DFT results

* C16 Al<sub>2</sub>Cu, at 1.5 GPa: PET-OMAD-S (machine-learned potential) stiffness matrix element C44 31.22 GPa, ν (Hill average) 0.346, polycrystalline P-wave velocity 5.893 km s⁻¹, v<sub>t</sub> (polycrystal) 2.856 km s⁻¹, Debye temperature from elastic wave velocities 394.1 K [expt.: Al2Cu (I4/mcm) at ambient pressure: Poisson's ratio 0.34 (4.2 K, ultrasonic pulse-echo), Debye temperature 402 K (single crystal, from elastic constants, pulse-echo-overlap elastic constants at 4.2 K)]
* Ge<sub>3</sub>Si in P-4m2, -3% biaxial strain in the (001) plane: DFT-PBEsol stiffness matrix element C44 62.78 GPa, energy difference ΔE with respect to the unstrained lattice 18.52 meV per atom, mean biaxial stress (tension positive) -4.672 GPa, ν (Hill average) 0.257, polycrystalline P-wave velocity 5.684 km s⁻¹, v<sub>t</sub> (polycrystal) 3.251 km s⁻¹
* defect chalcopyrite ZnAl<sub>2</sub>Se<sub>4</sub>: PET-OMAD-S (machine-learned potential) stiffness matrix element C44 37.47 GPa, maximum phonon frequency at Γ (simulation cell) 374.2 cm⁻¹, ν (Hill average) 0.233, polycrystalline P-wave velocity 4.185 km s⁻¹, v<sub>t</sub> (polycrystal) 2.469 km s⁻¹, Debye temperature from elastic wave velocities 284.2 K
* LiPdGa2 in Fm-3m: DFT-PBEsol stiffness matrix element C44 70.95 GPa, ν (Hill average) 0.349
* Al2NP in R-3m: PET-OMAD-S (machine-learned potential) stiffness matrix element C44 96.67 GPa, ν (Hill average) 0.347, polycrystalline P-wave velocity 8.130 km s⁻¹, v<sub>t</sub> (polycrystal) 3.939 km s⁻¹, Debye temperature from elastic wave velocities 578.4 K
* AlB2-type HfB2 in P6/mmm: PET-OMAD-S (machine-learned potential) stiffness matrix element C44 221.1 GPa, maximum phonon frequency at Γ (simulation cell) 762.3 cm⁻¹, ν (Hill average) 0.148, polycrystalline P-wave velocity 6.656 km s⁻¹, v<sub>t</sub> (polycrystal) 4.279 km s⁻¹, Debye temperature from elastic wave velocities 654.6 K [expt.: Poisson's ratio 0.12 (AlB2 type), Debye temperature 499 K (calorimetric, low temperature, acoustic modes only convention, low-temperature heat capacity)]
* InGa<sub>2</sub>P<sub>3</sub> in I-4m2: PET-OMAD-S (machine-learned potential) stiffness matrix element C44 47.59 GPa, ν (Hill average) 0.284, empirical Vickers hardness estimate 5.520 GPa, polycrystalline P-wave velocity 5.243 km s⁻¹, v<sub>t</sub> (polycrystal) 2.880 km s⁻¹, Debye temperature from elastic wave velocities 342.1 K
* Hf<sub>2</sub>NbC<sub>2</sub>N in I4mm: PET-OMAD-S (machine-learned potential) stiffness matrix element C44 127.6 GPa, ν (Hill average) 0.231, polycrystalline P-wave velocity 6.338 km s⁻¹, v<sub>t</sub> (polycrystal) 3.749 km s⁻¹, Debye temperature from elastic wave velocities 547.0 K